Crystal	Space group	Theory	Volume [Å³/atom]	lab value
CeNi₂Sn₂	I4/mmm	r2SCAN meta-GGA	20.4	volume 19.95 Å³/atom (diffraction)
NaPuBr₆	R-3	r2SCAN+U	33.9	-
Cu₆ZnSi	P-6m2	r2SCAN meta-GGA	11.7	-
Li₂Sn₅Cl₁₂	C2/m	r2SCAN+rVV10	26.6	-